Formula & Symmetry & Case & Method & Remark & Cell volume per atom [Å3/atom] & lab value \\
\hline
2H-GaCuO2 & - & external pressure of 3 GPa & SevenNet-l3i5 (machine-learned potential) & - & 11.1 & GaCuO2 (R-3m) at ambient pressure: volume 11.32 Å³/atom (diffraction) \\
ordered Ge0.75Si0.25O2 & P2/m & +2% biaxial strain parallel to (100) & rigid-ion Morse (force field) & - & 9.3 & - \\
Al3B5N8 & Cm & +2% uniaxial strain along [100] & PET-OMat-S (machine-learned potential) & - & 7.7 & - \\
Ba1 Hf2 O6 Pb1 & P4/mmm & - & PET-OMAD-S (machine-learned potential) & - & 14.1 & - \\
Zr2TiTaSi8 & P2 & - & MACE-MPA-0 (machine-learned potential) & - & 15.3 & - \\
Ge1 Pb3 Sn2 & Imm2 & - & SCAN & - & 35.8 & - \\
B2 Ga3 In1 N6 & P3m1 & - & PET-OMAD-S (machine-learned potential) & - & 10.2 & - \\
yttrium dodecaboride & Fm-3m & - & rSCAN & - & 8.0 & volume 8.11 Å³/atom (diffraction) \\
PtPdGeSi & Cm & - & PET-OMAD-S (machine-learned potential) & - & 15.3 & - \\
Co6 Ta1 W1 & P-6m2 & - & LDA & - & 11.1 & - \\
Pb5S2Se3 & R-3m & +1.5% uniaxial strain along [11-20] & LDA & - & 26.1 & - \\
TiNi & P-6m2 & at 7.5 GPa & WC & - & 12.5 & TiNi (P21/m) at ambient pressure: volume 13.68 Å³/atom (diffraction) \\
Cd1 Hf5 & P-62m & - & r2SCAN & - & 21.8 & - \\
Mn5 O8 Zn1 & F-43m & - & MACE-MPA-0 (machine-learned potential) & - & 11.6 & - \\
ordered CuS0.5Se0.5 & P3m1 & -2% biaxial strain parallel to (100) & PBEsol & - & 17.4 & - \\
Pt3Zn3SnSb & Pmm2 & +0.75% biaxial strain in the (100) plane & PET-MAD-S 1.6 (machine-learned potential) & doubtful: it relaxed to a cell whose proportions differ from the given one's by over 8% & 17.3 & - \\
Ni1 Sc3 Si3 & C2/m & -4.5% biaxial strain parallel to (001) & BLYP & - & 16.6 & - \\
InGa3P3As & Amm2 & - & r2SCAN & - & 22.2 & - \\
ordered Sn0.25Si0.25Ge0.5 & I-42d & ε_[001] = -1%, uniaxial & GFN1-xTB (tight binding) & - & 25.1 & - \\
SrBaZr2O6 & Amm2 & - & rigid-ion Morse (force field) & doubtful & 14.6 & - \\
Zr4GeSi7 & C2 & - & PET-OMat-S (machine-learned potential) & - & 17.0 & - \\
Mn5 O12 Sb1 & C2/m & +3.6% biaxial strain parallel to (001) & MACE-MPA-0+D3(BJ) (machine-learned potential) & - & 12.6 & - \\
Gd2PbSe4 & I-42d & - & PBE+U & - & 25.7 & - \\
β-iron(II) sulphate & - & - & PBEsol & - & 11.6 & volume 11.81 Å³/atom (293 K, diffraction) \\
Re2N3F3 & C2 & - & rev-vdW-DF2 & - & 12.6 & - \\
Heusler TaRu2Al & - & - & PBEsol & - & 14.3 & - \\
C1 Cr2 Mo4 N5 & P3m1 & - & PBEsol & - & 9.2 & - \\
α-quartz SiO2 & P3121 & +2% uniaxial strain along [0001] & PBE & - & 12.7 & unstrained SiO2 (P3221): volume 12.54 Å³/atom (diffraction) \\
zinc blende indium monoantimonide & F-43m & - & MS2 & - & 34.7 & volume 33.85 Å³/atom (diffraction) \\
caesium hexafluoromanganate(IV) & Fm-3m & - & PBEsol & - & 19.4 & - \\
cubic dilithium sulfide & - & - & r2SCAN+D3(BJ) & - & 15.1 & volume 15.62 Å³/atom (diffraction) \\
Nb2AlC MAX phase & P63/mmc & -1% biaxial strain in the (11-20) plane & MACE-MPA-0 (machine-learned potential) & - & 14.6 & - \\